DFT results

1. Tl2NiCoCl6 in P4/mmm: r2SCAN+U+rVV10 average volume per atom 23 Å³ per atom
2. PaO2Cl in P-3m1: r2SCAN+rVV10 average volume per atom 18 Å³ per atom
3. chalcopyrite zinc germanium diarsenide in I-42d: PBE average volume per atom 23 Å³ per atom; vs expt.: volume = 22.40 Å³/atom (diffraction)
4. Nb2AlC MAX phase: r2SCAN average volume per atom 15 Å³ per atom
5. BaI6 in P4/mcc: PBE average volume per atom 65 Å³ per atom
6. layered perovskite dipotassium tetrafluorozincate: HSE06 average volume per atom 16 Å³ per atom; vs expt.: volume = 15.42 Å³/atom (diffraction)
7. MnAuGe in F-43m: r2SCAN average volume per atom 19 Å³ per atom
8. Tl4BaSBr4 in I4/mmm: r2SCAN average volume per atom 36 Å³ per atom